Computed values

According to DFT-PBEsol, InGaSb2 [P4/mmm] (remark: doubtful) has a mean Fermi velocity of 8.763 10⁵ m/s.
According to DFT-PBEsol, B2 ZrRu [Pm-3m] (-1.5% biaxial strain in the (001) plane) (remark: doubtful) has a mean Fermi velocity of 6.372 10⁵ m/s.
According to DFT (LDA), zinc(II) selenide [Fm3̄m] has a mean Fermi velocity of 4.999 10⁵ m/s and an energy relative to the zinc blende structure of 159.2 meV/atom.
According to DFT-PBEsol, hcp lanthanum (remark: doubtful) has a mean Fermi velocity of 3.359 10⁵ m/s.
At the DFT-PBEsol level, TaMo3 [P4/mmm] (on the lattice of WMo3) shows a mean Fermi velocity of 6.957 10⁵ m/s, a Drude plasma energy (mean over directions) of 8.059 eV, a Drude plasma energy (in the basal plane) of 8.051 eV, a Drude plasma energy (along c) of 8.074 eV, a resistivity times mean free path, ρλ (mean over directions) of 6.931 10⁻¹⁶ Ω m² and a resistivity times mean free path, ρλ (in the basal plane) of 6.930 10⁻¹⁶ Ω m².
According to DFT-PBEsol, B2 IrAl [Pm3̄m] (P = 2.5 GPa) has a mean Fermi velocity of 4.678 10⁵ m/s, a shear modulus (Hill average) of 105.0 GPa, a Young's modulus (Hill average) of 277.8 GPa, an elastic constant C11 of 347.7 GPa, an elastic constant C12 of 217.6 GPa and an elastic constant C44 of 144.8 GPa.
Measurements on ReO3 (Pm-3m) find a plasma energy of 5.5 eV (by Drude analysis of optical data, on a bulk sample). Measurements on unstrained ReO3 (Pm-3m) find a plasma energy of 5.5 eV. At the DFT-PBEsol level, cubic rhenium trioxide (-1% equibiaxial strain in (111)) shows a mean Fermi velocity of 8.860 10⁵ m/s, a Drude plasma energy (mean over directions) of 5.867 eV, a Drude plasma energy (in the basal plane) of 5.840 eV, a Drude plasma energy (along c) of 5.919 eV, a resistivity times mean free path, ρλ (mean over directions) of 12.83 10⁻¹⁶ Ω m² and a resistivity times mean free path, ρλ (in the basal plane) of 12.88 10⁻¹⁶ Ω m².
According to DFT-PBE, B2 PdCu [Pm-3m] has a mean Fermi velocity of 3.983 10⁵ m/s, a Drude plasma energy (mean over directions) of 5.662 eV and a resistivity times mean free path, ρλ (mean over directions) of 10.32 10⁻¹⁶ Ω m².
According to DFT-PBEsol, Cu3Au-type PdCu₃ (remark: doubtful) has a mean Fermi velocity of 6.923 10⁵ m/s.
At the revPBE level, hcp rhenium [P6₃/mmc] (-2.4% equibiaxial strain in (0001)) (remark: doubtful) shows a mean Fermi velocity of 5.928 10⁵ m/s.
At the DFT (LDA) level, Ag₃Sb [P3̄m1] (remark: doubtful) shows a mean Fermi velocity of 11.46 10⁵ m/s.
According to DFT (LDA), tetragonal titanium dihydride (P = 3 GPa) (remark: doubtful) has a mean Fermi velocity of 2.676 10⁵ m/s.
At the PBE+D3 level, CsAu2 [P6/mmm] (remark: doubtful) shows a mean Fermi velocity of 9.287 10⁵ m/s.
According to optB88-vdW, RhGa₃ [Pm3̄m] (remark: doubtful) has a mean Fermi velocity of 4.514 10⁵ m/s.